Computed values

QSGW gives zinc blende aluminium nitride a computed direct band gap of 6.821 eV. As measured, AlN (F-43m) has a smallest direct gap of 5.93 eV (film, spectroscopic ellipsometry). DFT-HSE06 predicts that KICl₂ (potassium iododichloride) (P6₃/mmc) has a computed energy band gap of 3.26 eV. DFT-PBEsol predicts that Ba₄In₂AlGaO₁₀ (Imm2) has a CBM effective mass of 0.28 m₀. HSE12s+SOC gives In₂AuBi₃ (Cm) a V/N of 28.8 Å3/atom.